Calculated properties

crystal & symmetry & case & theory & remark & calculated smallest direct gap [eV] & experiment \\
\hline
K$_2$PtBr$_4$ (potassium tetrabromoplatinate(II)) & P4/mmm & +2.4% biaxial strain in the (001) plane & B3LYP & - & 3.166 & - \\
In$_4$Te$_2$SeS & P3m1 & - & HSE06@PBE & - & 0.498 & - \\
BiAlO3 & R-3c & - & HSE & - & 3.666 & - \\
Cu$_2$InAlO$_4$ & P$\bar{3}$m1 & +1.6% biaxial strain in the (0001) plane & r²SCAN & - & 1.790 & - \\
ordered HgCl$_{0.5}$I$_{0.5}$ & I4mm & +2% uniaxial strain along [110] & GLLB-SC & - & 3.452 & - \\
CdZnTe2 & P3m1 & - & GW (G0W0@PBE) & - & 1.569 & - \\
C & Fd-3m & - & HSE & - & 7.167 & smallest direct gap 7.3 eV (ultraviolet reflectance with Kramers-Kronig analysis) \\
LiH2N & P42/ncm & - & SCAN & - & 4.002 & - \\
Li4GeCO6 & C2 & at 16 GPa & DFT-LDA & - & 4.596 & - \\
PbSnO$_2$ & R3m & +1.5% biaxial strain in the (0001) plane & DFT-LDA & - & 1.298 & - \\
P$_2$O$_3$ (phosphorus trioxide) & Fd$\bar{3}$m & - & rev-vdW-DF2 & - & 4.154 & - \\
WZ aluminum arsenide & - & -0.75% uniaxial strain along [1-100] & WC & - & 1.772 & unstrained AlAs (zincblende, F-43m): smallest direct gap 3.14 eV (300 K, transmission) \\
HfGeO$_4$ (hafnium germanate) & P$\bar{4}$m2 & - & PBE0@PBE & - & 3.114 & - \\
BiSb$_3$Se$_2$Te$_4$ & Cm & +1.6% biaxial strain in the (001) plane, other dimensions held & HSE06@PBE & doubtful: the step to a band edge, which was taken from another method's bands, may not hold here & 0.184 & - \\
MoSeTe & P$\bar{6}$m2 & +2% biaxial strain in the (0001) plane & HSE06@PBE & - & 0.933 & - \\
GeZrO$_4$ & Cmmm & - & HSE & - & 3.105 & - \\
MoSSe & P$\bar{6}$m2 & - & LDA (VWN) & - & 0.892 & - \\
hexagonal zinc selenide & - & -1% biaxial strain in the (0001) plane & HSE06@PBE & - & 2.193 & unstrained ZnSe (wurtzite, P63mc): band gap 2.8 eV (300 K, direct) \\
Sr$_2$TiSnO$_6$ & Fm$\bar{3}$m & at 6 GPa & HSE & - & 4.888 & - \\
BaTiO$_3$ (barium titanate) & Amm2 & - & HSE & - & 4.009 & BaTiO3 (tetragonal, P4mm): smallest direct gap 3.13 eV (single crystal, 298 K, from k^2 extrapolation, optical absorption edge) \\
TlGaSeTe & C2 & +1.12% shear strain between [100] and [010] & PBE0@PBE & - & 1.613 & - \\
Mn$_2$BiBr & P3m1 & on the lattice of Mn2BiCl & GGA-PBE & - & 0.208 & - \\
Sc$_2$InAlN$_4$ & P2/m & +2.25% uniaxial strain along [001], other dimensions held & mBJ & - & 2.319 & - \\
Cs$_4$HfTiCl$_{12}$ & R$\bar{3}$m & at 8 GPa & HSEsol & - & 3.475 & - \\
In$_3$Ga$_4$AlP$_8$ & Pm & - & GGA-PBE & - & 1.008 & - \\
BaSrTi$_2$O$_6$ (BST50) & P4/mmm & - & GGA-PBEsol & - & 1.813 & BaSrTi2O6 (alloy, Pm-3m): smallest direct gap 3.96 eV (film, optical transmittance) \\
In$_3$Al$_2$GaO$_6$ & - & 2D sheet & GGA-PBEsol & - & 0.895 & - \\
In$_6$AlN$_7$ & C2/m & - & HSEsol & - & 1.726 & - \\
h-magnesium oxide & - & started as wurtzite & GW (G0W0@PBE) & - & 5.840 & MgO (rocksalt, Fm-3m): band gap 7.67 eV (direct) \\
beta-Li3PO4 & Pmn21 & +2.4% uniaxial strain along [001] & GGA-PBEsol & - & 5.781 & unstrained Li3PO4 (Pnma): optical gap 8.16 eV (single crystal, 293 K, optical absorption edge at K = 100 cm-1) \\
SnS$_2$O$_6$ & Pa$\bar{3}$ & on the lattice of SnSe2O6 & AM05 & - & 1.478 & - \\
Li$_2$GeTeO$_6$ & R3 & -1.5% biaxial strain in the (11-20) plane, other dimensions held & GLLB-SC & - & 3.856 & unstrained Li2GeTeO6 (R3): band gap 4.65 eV (powder, diffuse reflectance) \\